Simulation summary

CuNb3O8 (P21/c) by DFT-r2SCAN => lattice thermal conductivity along a at 300 K by the Boltzmann equation in r2SCAN 1.89 W/(m K), lattice thermal conductivity along b at 300 K by the Boltzmann equation in r2SCAN 2.44 W/(m K), lattice thermal conductivity along c at 300 K by the Boltzmann equation in r2SCAN 1.67 W/(m K), free path beyond which half of the heat is carried at 300 K by the Boltzmann equation in r2SCAN 15.1 nm, mean lattice thermal conductivity with one isotope of each element at 300 K by the Boltzmann equation in r2SCAN 1.96 W/(m K), share of the heat-carrying phonons' scattering that is by four-phonon collisions at 300 K by the Boltzmann equation in r2SCAN 13.5 %
Pb7Bi4Te11Se2 (C2/m) by r2SCAN+rVV10 => lattice thermal conductivity along a at 300 K by the Boltzmann equation in r2SCAN 0.43 W/(m K), lattice thermal conductivity along b at 300 K by the Boltzmann equation in r2SCAN 0.67 W/(m K), lattice thermal conductivity along c at 300 K by the Boltzmann equation in r2SCAN 0.30 W/(m K), free path beyond which half of the heat is carried at 300 K by the Boltzmann equation in r2SCAN 3.7 nm, mean lattice thermal conductivity with one isotope of each element at 300 K by the Boltzmann equation in r2SCAN 0.47 W/(m K), share of the heat-carrying phonons' scattering that is by four-phonon collisions at 300 K by the Boltzmann equation in r2SCAN 18.0 %
CsAgIn2Te4 (P3121) by r2SCAN+rVV10 => lattice thermal conductivity along a at 300 K by the Boltzmann equation in r2SCAN 0.63 W/(m K), lattice thermal conductivity along b at 300 K by the Boltzmann equation in r2SCAN 0.63 W/(m K), lattice thermal conductivity along c at 300 K by the Boltzmann equation in r2SCAN 0.57 W/(m K), free path beyond which half of the heat is carried at 300 K by the Boltzmann equation in r2SCAN 37.0 nm, mean lattice thermal conductivity with one isotope of each element at 300 K by the Boltzmann equation in r2SCAN 0.61 W/(m K), share of the heat-carrying phonons' scattering that is by four-phonon collisions at 300 K by the Boltzmann equation in r2SCAN 9.9 %
Y2Si2O7 (P21/m) by DFT-r2SCAN => lattice thermal conductivity along a at 300 K by the Boltzmann equation in r2SCAN 7.11 W/(m K), lattice thermal conductivity along b at 300 K by the Boltzmann equation in r2SCAN 8.05 W/(m K), lattice thermal conductivity along c at 300 K by the Boltzmann equation in r2SCAN 7.22 W/(m K), free path beyond which half of the heat is carried at 300 K by the Boltzmann equation in r2SCAN 53.9 nm, mean lattice thermal conductivity with one isotope of each element at 300 K by the Boltzmann equation in r2SCAN 7.45 W/(m K), share of the heat-carrying phonons' scattering that is by four-phonon collisions at 300 K by the Boltzmann equation in r2SCAN 3.5 %; vs measured: Y2Si2O7 (C2/m): thermal conductivity = 5.4 W/(m K) (295 K)